Calculated properties

MACE-MPA-0 (machine-learned potential) run on alpha-Sn (Fd3̄m) finished: volume = 35.8 Å³ per atom; vs experiment: volume = 34.19 Å³/atom (diffraction)